Calculations on Ta2SeS3 (P-6m2) with r2SCAN+rVV10 yield a volume of 20 A^3/atom.
Calculations on CdIn2CrCl6 (I4/m) with r2SCAN+U+rVV10 yield a volume of 25 A^3/atom.
With DFT (r2SCAN), we obtain for MnCo2Zn (P4/mmm) a volume of 12 A^3/atom.
Calculations on Sr7TiN6 (Pbcn) with DFT (r2SCAN) yield a volume of 19 A^3/atom.
Measurements on VC10N2H8F3 (I222) find a volume of 9.64 Å³/atom (150 K, diffraction). With r2SCAN+rVV10, we obtain for VC10N2H8F3 (I222) a volume of 10 A^3/atom.
With DFT (r2SCAN), we obtain for Ca2RuOsO6 (P21/m) a volume of 11 A^3/atom.
With r2SCAN+rVV10, we obtain for TlScI4 (C2/m) a volume of 40 A^3/atom.
Calculations on AgScSnTe3 (Cmcm) with r2SCAN+rVV10 yield a volume of 27 A^3/atom.
Calculations on Sc2Pt2Zn (Immm) with DFT (r2SCAN) yield a volume of 18 A^3/atom.
With r2SCAN+rVV10, we obtain for CsNbBr3Cl3 (R3m) a volume of 35 A^3/atom.
Calculations on Ca2YbCu2O4Cl2 (I4/mmm) with DFT (r2SCAN) yield a volume of 14 A^3/atom.
With DFT (r2SCAN), we obtain for cubic YHO (F-43m) a volume of 12 A^3/atom.